Computed values

Nb2VW3 [P4/mmm] by MACE-MPA-0 (machine-learned potential) => Voigt–Reuss–Hill shear modulus 79.60 GPa, Hill-averaged Young's modulus 217.6 GPa, second-order elastic constant C11 448.9 GPa, second-order elastic constant C12 179.0 GPa, second-order elastic constant C13 180.8 GPa, second-order elastic constant C33 473.8 GPa
alpha-PbO2, under uniaxial strain of -2.4% in the [100] direction by r2SCAN => lattice constant a 4.936 angstrom, b 6.031 angstrom, c-axis lattice parameter 5.543 angstrom, ρ 9.627 g/cm^3, average nearest-neighbour interatomic distance 2.139 angstrom, shortest Pb nearest-neighbour distance 2.139 angstrom; vs expt.: PbO2 (Pbcn): a = 4.948, b = 5.951, c = 5.497 Å (diffraction, on the paper's own axes); unstrained PbO2 (α (columbite), Pbcn): density 9.8 g/cm³ (X-ray)
Na3LiAl4C4 [P-6m2, hexagonal] by HSE06 => theoretical minimum direct energy gap 0.743 eV
Zn4SeSTe2 [Ama2, orthorhombic] by PBEsol => average electron effective mass 0.10 mₑ
BaMgAg2Al [C2, monoclinic] by PET-OMAD-S (machine-learned potential) => S-wave velocity of the polycrystalline material 1.512 km/s, Debye temperature from elastic constants 175.4 K
PtPdNi5 [Imm2, orthorhombic] by OFR2 => theoretical electronic band gap 0.0 eV
Ru2NiAl4 [R-3m, rhombohedral] by HSE06 => V/N 14 Å3/atom
beta-GaS, [11-20], [1-100] shear strain component = +2.25% by LC-ωPBE => theoretical minimum direct energy gap 7.718 eV; vs expt.: unstrained GaS (P63/mmc): smallest direct gap 2.79 eV (powder, diffuse reflectance)
IrPt4Al5 [P4/mmm, tetragonal] by PBEsol => minimum optical phonon frequency ω_min at the Γ point (imaginary modes negative) 42.85 cm-1
CdGa4As4Se [R3m, rhombohedral], ε = +3% along [11-20], all other strain components zero by HSE06 => theoretical electronic band gap 0.9 eV
RbPbBr3 [R-3c, rhombohedral] by SCAN (remark: doubtful: it includes the strain energy of another functional's geometry) => ΔE_f -1.5 eV/atom
Y3ScO6 [R3, rhombohedral], under uniaxial strain of -0.8% in the [0001] direction by HSE06 => theoretical electronic band gap 6.2 eV
Y6Ru4ZnCd [P4/mmm, tetragonal], under uniaxial strain of -2.25% in the [001] direction by r2SCAN => V/N 21 Å3/atom
AgNiF4 [P21/c, monoclinic], ↑↓↑↓ spin order by PBEsol => average nearest-neighbour interatomic distance 1.953 angstrom
BaCa2Cd [Cmcm, orthorhombic] by HSE06 => theoretical electronic band gap 0.0 eV
HfIrAg [Cmcm, orthorhombic] by HSE06 => theoretical electronic band gap 0.0 eV
LaFeIrSn2 [I-4m2] by MACE-MPA-0 (machine-learned potential) (remark: not the ground state) => minimum optical phonon frequency ω_min at the Γ point (imaginary modes negative) -35.12 cm-1
SrAuAl [Pnma] by MACE-MPA-0 (machine-learned potential) (remark: without LO-TO splitting) => highest optical phonon frequency at Γ 217 cm-1
In5AsSb4 [R-3m, rhombohedral], external pressure of 6 GPa by r2SCAN => ΔV/V_0 -8.077 %
MgV2ZrO6 [R3], spins alternating (0001) planes by HSE12 => largest on-site spin moment 1.828 μB
Mg2PbCl6 [P-31m, trigonal] by LDA => K_0 44 GPa
MoH3F3 [R3m], at 12 GPa by r²SCAN+D3(BJ) => average electron effective mass 2.77 mₑ
Sc3Fe2RuSi3 [Amm2], -3.6% biaxial strain in the (001) plane, other dimensions held by PBEsol => average DOS within approximately ±0.2 eV of the Fermi level 0.409 states/eV per atom, spin polarisation near the Fermi level 16.24 %, largest on-site spin moment 0.254 μB, elastic strain energy 46.37 meV/atom, avg. in-plane stress (+ = tension) -15.28 GPa
TaMo2Se2Te4 [P3m1, trigonal] by r²SCAN+rVV10 => ρ 7.606 g/cm^3, average nearest-neighbour interatomic distance 2.682 angstrom, lattice constant a 3.511 angstrom, c-axis lattice parameter 21.30 angstrom, average Ta-site bond length (6 nearest neighbors) 2.610 angstrom
AlVTa2O8 [I-4] by r2SCAN (remark: doubtful) => average electron effective mass 3.08 mₑ
Hg2Cd4S3Se3 [P3m1, trigonal], (0001) biaxial strain, ε = +1.6% by PET-MAD-S 1.6 (machine-learned potential) => elastic strain energy 3.733 meV/atom, avg. in-plane stress (+ = tension) 1.364 GPa
U3Fe2NiAl3 [P-62m, hexagonal] by LDA => net magnetic moment μ 0.3 μB/atom
Zn3CdPb4As6Sb2 [P1, triclinic] by r2SCAN => ΔE_f -0.1 eV/atom
La4Cu4O4SSe3 [P4mm, tetragonal], under uniaxial strain of +0.8% in the [110] direction by PBEsol => directional harmonic mean hole mass ⟨1/m_h*⟩⁻¹ 0.587 mₑ, elastic strain energy 0.450 meV/atom, uniaxial stress σ (positive in tension) 1.112 GPa
Rb3KIn4Bi4H4 [R3m] by HSE06 (remark: doubtful) => directional harmonic mean hole mass ⟨1/m_h*⟩⁻¹ 0.070 mₑ
Na2IrF6 [P-31m], at 2.5 GPa by r²SCAN+rVV10 => net magnetic moment μ 0.1 μB/atom
Os2Fe4GaSn [Amm2, orthorhombic], (010) biaxial strain, ε = +2.4% by LAK => theoretical electronic band gap 0.0 eV